DFT results

Compound & Symmetry & Theory & Volume [Å³ per atom] & expt. \\
\hline
chalcopyrite CuGaS2 & I-42d & r2SCAN+rVV10 & 18.4 & volume 18.72 Å³/atom (diffraction) \\
Ti3Tc & Immm & r2SCAN & 16.1 & - \\
Y9Mg4Co & P6_3/mmc & r2SCAN & 28.3 & - \\
Ra2Ta2O7 & Cmcm & r2SCANh & 15.1 & - \\
Y2Mo2O7 pyrochlore & - & r2SCANh & 12.2 & volume 12.17 Å³/atom (diffraction) \\
CsV2I6 & P-31m & r2SCAN & 44.8 & - \\
ordered In0.75Al0.25Sb & P-43m & r2SCAN+rVV10 & 33.2 & - \\
RbNdTe4 & P4/nbm & r2SCAN & 37.3 & volume 36.10 Å³/atom (diffraction) \\
Na2PdO2 & Immm & r2SCAN & 13.4 & - \\
PbNi(BO3)2 & R-3 & r2SCAN+U & 10.0 & - \\
Sn5Te6 & C2/m & HSE06 & 32.6 & - \\
YCrO4 & I41/a & r2SCAN+U & 11.7 & YCrO4 (I41/amd): volume 13.17 Å³/atom (diffraction) \\